{"compound": "BaPtGa3", "system": "(100) film, about 11 Å thick, with In for the outermost Ga", "method": "HSE12s", "near-Fermi-level density of states (DOS, window half-width ≈ 0.2 eV) [states/eV per atom]": 0.481}
{"compound": "Zn₁₀YCa", "space_group": "Pmmm", "system": "neutral vacancy on the Zn sublattice (site 2 of 5), 24-atom supercell, referenced to the pure elements", "method": "DFT (PBEsol)", "energy of formation [eV]": 1.06}
{"compound": "In₈N₃P₂As₃", "space_group": "Pm", "system": "S substituting for P (site 2 of 2), 1-in-4 replacement", "method": "hybrid DFT (HSE06)", "computed energy gap between occupied and unoccupied states [eV]": 0.000}
{"compound": "orthorhombic copper germanate", "space_group": "Pmma", "system": "Cl substituting for O (3-fold site), 1-in-24 replacement", "method": "r2SCAN+D3(BJ)", "remark": "not the ground state", "total spin magnetic moment of the cell [μ_B]": 7, "largest local magnetic moment (spin contribution) [μ_B]": 0.697}
{"compound": "Sc4TeSe", "space_group": "P21/m", "system": "Zr substituting for Sc (11-fold site), 1 in 16", "method": "hybrid DFT (HSE06)", "near-Fermi-level density of states (DOS, window half-width ≈ 0.4 eV) [states/eV per atom]": 0.706}
{"compound": "epsilon-dititanium nitride(110)", "space_group": "P4₂/mnm", "system": "3.5 Å thick film", "method": "DFT (r2SCAN)", "nearest-neighbor distance averaged over all atoms [Å]": 2.011, "slab thickness d between the centres of the outermost atoms [Å]": 2.586, "minimum nearest-neighbour distance [Å]": 1.989}
{"compound": "CdK₄Br₆", "space_group": "R-3c", "system": "neutral vacancy on the Br sublattice, supercell size: 44 atoms", "method": "DFT-LDA", "total spin magnetic moment of the cell [μ_B]": 1, "largest local magnetic moment (spin contribution) [μ_B]": 0.448}
{"compound": "Fe4Co3", "space_group": "R-3m", "system": "(10-11) surface, 10.1 Å film", "method": "r2SCAN+rVV10", "work function φ [eV]": 4.20}
{"compound": "HfSeH₂", "space_group": "R-3m", "system": "2D sheet, 1L nanosheet", "method": "TASK", "CBM depth below vacuum [eV]": 4.29}
{"compound": "W7Mo5", "space_group": "Cmmm", "method": "PBEsol+DMFT", "largest long-lived d-shell local moment in the paramagnetic state [μ_B]": 0.032, "instantaneous d-shell moment (maximum over sites) [μ_B]": 1.732}
{"compound": "ordered Sc₀.₅In₀.₅N", "space_group": "Pmma", "system": "As substituting for N (next to 5 In and 1 Sc), 1-in-16 replacement", "method": "DFT (r2SCAN)", "unit-cell parameter a [Å]": 6.570, "b lattice parameter [Å]": 3.304, "lattice parameter c [Å]": 9.320, "mean distance between the dopant and its 6 nearest neighbours [Å]": 2.512, "relative change in volume per atom [%]": 5.297}
{"compound": "InMg₇", "space_group": "C2/m", "system": "neutral In-on-Mg antisite defect (next to 12 Mg), supercell size: 32 atoms", "method": "mBEEF", "near-Fermi-level density of states (DOS, window half-width ≈ 0.4 eV) [states/eV per atom]": 0.406}
{"compound": "ScZr2Al", "space_group": "P4/mmm", "method": "DFT (PBEsol)", "unit-cell parameter a [Å]": 4.325, "lattice parameter c [Å]": 4.333}
{"compound": "TaMoS3Se", "space_group": "Cm", "system": "sheet, 3 layers", "method": "rVV10", "near-Fermi-level density of states (DOS, window half-width ≈ 0.2 eV) [states/eV per atom]": 0.563}
{"compound": "TiHf₂S₅Se", "space_group": "Cm", "method": "r2SCAN+D3(BJ)", "computed lowest direct bandgap [eV]": 0.698}
{"compound": "In₅Al₃Pd₂Ce", "space_group": "Cm", "method": "DFT (r2SCAN)", "magnetic moment per atom [μB/atom]": 0.10}
{"compound": "bismuth oxide (Bi₂O₃)", "space_group": "P31c", "method": "BLYP+D3(BJ)", "computed E_gap [eV]": 1.58, "experiment": "Bi2O3 (P21/c): band gap = 2.8 eV (approximate)"}
{"compound": "MnC₂N₂S₂", "space_group": "P-1", "method": "r2SCAN+rVV10", "largest local magnetic moment (spin contribution) [μ_B]": 4.399, "experiment": "MnC2N2S2 (C2/m): ordered moment = 4.02 μB (for Mn, 1.5 K, neutron powder diffraction)"}
{"compound": "ScMgS₂(10-10)", "space_group": "R-3m", "system": "10.4 Å thick film", "method": "PET-MAD-S 1.6 (machine-learned potential)", "surface energy per unit area [J m-2]": 1.11}
{"compound": "LiRb₂As(010)", "space_group": "Cmcm", "system": "12.3 Å thick film", "method": "DFT (PBEsol)", "nearest-neighbor distance averaged over all atoms [Å]": 2.903, "slab thickness d between the centres of the outermost atoms [Å]": 12.08, "minimum nearest-neighbour distance [Å]": 2.403}
{"compound": "Sn₃Pt₂Sc₃", "space_group": "P-62m", "method": "DFT (PBEsol)", "near-Fermi-level density of states (DOS, window half-width ≈ 0.2 eV) [states/eV per atom]": 0.479, "Hill shear modulus [GPa]": 50.16, "E_VRH [GPa]": 129.9, "c11 [GPa]": 182.9, "c12 [GPa]": 85.94, "c13 [GPa]": 77.76}
{"compound": "beta-yttrium disilicate", "system": "Sn substituting for Si, 1-in-6 replacement", "method": "DFT (PBEsol)", "substitutional energy [eV]": 5.00}
{"compound": "Zn2Sn2GeO8", "space_group": "C2/m", "system": "(100) surface, 10.4 Å film", "method": "DFT (PBEsol)", "surface energy per unit area [J m-2]": 0.28}
{"compound": "Al₂GeSiO₇", "space_group": "Cc", "system": "neutral vacancy on the O sublattice (site 4 of 7), 44-atom supercell, referenced to the pure elements", "method": "hybrid DFT (HSE06)", "energy of formation [eV]": 4.98}
{"compound": "stannite Cu2CdGeSe4", "space_group": "I-42m", "system": "Sn substituting for Se, 1 in 16", "method": "HISS", "computed energy gap between occupied and unoccupied states [eV]": 0.000}
{"compound": "Pd₃ZrSc₂", "space_group": "P4/mmm", "system": "neutral B interstitial defect, supercell size: 24 atoms", "method": "N12", "near-Fermi-level density of states (DOS, window half-width ≈ 0.4 eV) [states/eV per atom]": 0.733}
{"compound": "V2RuSi2", "space_group": "P4/mbm", "method": "PET-OMat-S (machine-learned potential)", "bulk elastic modulus [GPa]": 184}
{"compound": "PuSb", "space_group": "Fm-3m", "system": "(001) surface, 15.4 Å film", "method": "PBEsol+SOC", "magnetic moment per atom [μB/atom]": 2.34}
{"compound": "MoTi₃Si₄", "space_group": "Pmmm", "system": "neutral C interstitial defect, 32-atom supercell, referenced to the pure elements", "method": "hybrid DFT (HSE06)", "remark": "doubtful: it includes the strain energy of another functional's geometry", "energy of formation [eV]": 0.77}
{"compound": "NiTiHf", "space_group": "Pnma", "method": "hybrid DFT (HSE06)", "near-Fermi-level density of states (DOS, window half-width ≈ 0.4 eV) [states/eV per atom]": 0.492}
{"compound": "Hf3Ge2", "space_group": "P4/mbm", "system": "Na substituting for Ge, 1 in 12", "method": "r2SCAN+SOC", "near-Fermi-level density of states (DOS, window half-width ≈ 0.4 eV) [states/eV per atom]": 0.652}
{"compound": "In₄RuLa", "system": "slab model of the (001) surface, about 15 Å thick, orientation given in the ordered crystal's axes, with tin in place of the outermost indium", "method": "MS-PBEl", "computed E_gap [eV]": 0.00}